Simulation summary

According to r2SCANh, Mn$_{7}$SiO$_{12}$ [I4$_{1}$/acd] has a computed energy gap of 1.27 eV.
According to vdW-DF-cx, tetragonal TlInSe$_{2}$ has a single-crystal elastic constant C33 of 79.8 GPa, a single-crystal elastic constant C44 of 14.8 GPa and a single-crystal elastic constant C66 of 13.3 GPa. Measurements on it find a C33 of 83.54 GPa (single crystal, ultrasonic pulse-echo overlap), a C44 of 11.88 GPa (single crystal, ultrasonic pulse-echo overlap) and a C66 of 11.24 GPa (single crystal, ultrasonic pulse-echo overlap).
At the vdW-DF2 level, NdPt2 [Fd-3m] shows a V/N of 21.8 Å³/atom. When NdPt2 (Fd-3m) is measured, the volume is 18.98 Å³/atom (diffraction).
At the revPBE+D3 level, Rb$_{2}$CuCl$_{4}$ [Cmce] (remark: in its own antiferromagnetic order) shows a magnetic moment of 0.00 Bohr magnetons per atom.
At the PET-MAD (a learned potential that was trained on r2SCAN), at its own relaxed structure and not DFT's level, TaPt$_{3}$ [P2$_{1}$/m] shows a formation energy from the elements of -0.76 eV atom⁻¹.
According to AM05, L12 Zr$_{3}$Al has a G$_{iso}$ of 59.8 GPa, a Young's modulus (isotropic average) of 151 GPa, a ν (polycrystalline) of 0.263, a single-crystal elastic constant C11 of 156 GPa, a single-crystal elastic constant C12 of 81.1 GPa and a single-crystal elastic constant C13 of 81.1 GPa. In experiments on it, the Young's modulus is 135 GPa (L1_2).
At the vdW-DF-cx level, chalcopyrite AgInTe$_{2}$ shows a formation energy from the elements of -0.17 eV atom⁻¹. As measured, it has a formation enthalpy of -115 kJ/mol (at 298 K, by electromotive force measurements).
According to hybrid DFT (HSE06), Ba$_{4}$B$_{11}$O$_{20}$F [Cmc2$_{1}$] has a computed energy gap of 6.65 eV.
At the hybrid DFT (HSE06) level, Ag$_{2}$WO$_{4}$ [Pnn2] (on the r2SCAN structure) shows a computed energy gap of 2.90 eV. Experimentally, it has an optical gap of 3.22 eV (at an unstated temperature, on a commercial sample).
According to revTPSS, Cu$_{2}$MnIn [Fm$\bar{3}$m] has a magnetic moment of 0.94 Bohr magnetons per atom. Experimentally, it has a saturation moment per atom of 0.988 μB (L21, spontaneous magnetisation at 4.2 or 5 K).
According to HSE06+D3, transjordanite (Ni$_{2}$P) has a length of lattice vector a of 5.736 Å and a c of 3.251 Å. Measurements on Ni2P (P-62m) find a = 5.864 Å (Ni2P type, 298 K, powder XRD).
At the r2SCANh level, zincblende BN (remark: without LO-TO splitting) shows a highest-frequency Γ mode without LO–TO splitting of 1061 1/cm. In the lab, it shows a highest zone-centre phonon of 1055 cm⁻¹ (zinc blende, UV Raman).
According to revTPSS, antifluorite K$_{2}$S has a formation energy from the elements of -1.12 eV atom⁻¹. In the lab, it shows a formation enthalpy of -380.6 kJ/mol (powder, 298.15 K, National Bureau of Standards selected value from evaluated thermochemical measurements).
According to AM05, monoclinic CuO has a magnetic moment of 0.00 Bohr magnetons per atom.
According to HISS, BiO(IO$_{3}$) [Pca2$_{1}$] (on the r2SCAN+rVV10 structure) has a computed energy gap of 4.14 eV. When it is measured, the optical gap is 3.13 eV (orthorhombic, powder, indirect, Tauc plot, UV-vis diffuse reflectance).
At the r2SCANh level, La$_{5}$Ge$_{3}$ [P6$_{3}$/mcm] shows a formation energy from the elements of -0.86 eV atom⁻¹.
According to PBE0, zincblende AlP has a computed energy gap of 2.96 eV. As measured, it has a band gap of 2.49 eV.
At the SCAN level, spinel ZnCr$_{2}$Se$_{4}$ shows a formation energy from the elements of -0.84 eV atom⁻¹.
At the HSEsol level, GdRh2 [Fd-3m] shows a V/N of 17.1 Å³/atom.
According to PBE+D3, Ba2BiInSe5 [Cmc21] has a length of lattice vector a of 4.318 Å, a unit cell dimension b of 19.015 Å and a c of 13.130 Å. Measurements on it find a = 4.328, b = 19.117, c = 13.181 Å (293 K, diffraction, on the paper's own axes).
According to HSEsol, kosmochlor (NaCrSi$_{2}$O$_{6}$) has a computed minimum direct band gap of 4.93 eV.
According to BEEF-vdW, ScRh$_{3}$ [Pm$\bar{3}$m] has a length of lattice vector a of 3.945 Å. When it is measured, a = 3.909 Å (diffraction).
According to rVV10, B1 CaO has a K$_{0}$ of 112 GPa. Experimentally, CaO (Fm-3m) has a bulk modulus of 105.9 GPa (lime, adiabatic, ultrasonic).
According to BEEF-vdW, CdP$_{4}$ [P2$_{1}$/c] has a formation energy from the elements of -0.09 eV atom⁻¹.
At the BEEF-vdW level, covellite CuS [P6$_{3}$/mmc] shows a computed energy gap of 0.00 eV.
According to PBE0, LiLuF$_{4}$ [I4$_{1}$/a] has a K$_{0}$ of 89 GPa. As measured, it has a bulk modulus of 85 GPa (tetragonal I4_1/a, Birch-Murnaghan fit to experimental P-V data).
According to DFT-PBEsol, luberoite (Pt$_{5}$Se$_{4}$) has a V/N of 18.4 Å³/atom. As measured, it has a volume of 18.35 Å³/atom (diffraction).
At the LAK level, diamond-cubic Ge [Fd-3m] shows a K$_{0}$ of 62 GPa. Experiment gives it a bulk modulus of 77 GPa (298 K).
At the BLYP level, tetragonal KN3 [I4/mcm] shows a clamped-ion dielectric permittivity ε(∞) of 2.41. As measured, it has an electronic permittivity of 2.3.
According to r2SCAN0, hcp Co has a single-crystal elastic constant C33 of 247 GPa, a single-crystal elastic constant C44 of 74.7 GPa and a single-crystal elastic constant C66 of 95.6 GPa. In the lab, it shows a C33 of 358.1 GPa (hcp, single crystal, 298 K, adiabatic), a C44 of 75.5 GPa (single crystal, 300 K) and a C66 of 71 GPa (hexagonal, single crystal).
At the r2SCAN0 level, Nb2CAs MAX phase [P63/mmc] shows a G$_{iso}$ of 154 GPa, a Young's modulus (isotropic average) of 380 GPa, a ν (polycrystalline) of 0.232, a single-crystal elastic constant C11 of 400 GPa, a single-crystal elastic constant C12 of 121 GPa and a single-crystal elastic constant C13 of 165 GPa.
According to PBE0, Rb$_{2}$AgVS$_{4}$ [Fddd] has a length of lattice vector a of 5.855 Å, a unit cell dimension b of 13.583 Å and a c of 23.476 Å. Measurements on it find a = 5.82, b = 13.359, c = 23.184 Å (diffraction, on the paper's own axes).